Computed values

Compound & Symmetry & Case & Theory & Remark & Volume per atom [A^3/atom] & measured \\
\hline
Zr4CrCN4 & Imm2 & - & MACE-MPA-0 (machine-learned potential) & - & 11.7 & - \\
BaCuO2 & Cmmm & -0.8% uniaxial strain along [010] & r2SCAN+rVV10 & - & 15.0 & - \\
In$_{5}$As$_{3}$S$_{3}$ & #25 & - & PBEsol & - & 28.1 & - \\
WMn$_{2}$AlB$_{4}$ & #47 & - & HSE12s & doubtful & 10.3 & - \\
Ga$_{2}$Al$_{4}$Sb$_{3}$As$_{3}$ & #156 & - & PBEsol+D3(BJ) & - & 25.5 & - \\
YAg$_{2}$Sb & #194 & - & MS0 & - & 22.0 & - \\
TaNb$_{3}$As$_{2}$P$_{2}$ & #8 & +0.75% biaxial strain in the (001) plane & PET-OMat-S+D3(BJ) (machine-learned potential) & - & 16.5 & - \\
wurtzite cadmium monoxide & - & +1% uniaxial strain along [11-20] & LDA & - & 15.4 & unstrained CdO (Fm-3m): volume = 12.94 Å³/atom (diffraction) \\
VPdAu & #47 & -2% uniaxial strain along [001] & r2SCAN & - & 14.9 & - \\
Mg$_{5}$ZnS$_{2}$Te$_{4}$ & #156 & - & SOGGA & - & 28.4 & - \\
ZrCo$_{3}$Ge$_{2}$Si$_{2}$ & #6 & - & r2SCAN & - & 13.7 & - \\
La$_{2}$ZnPtO$_{6}$ & #12 & - & r2SCAN & - & 12.6 & - \\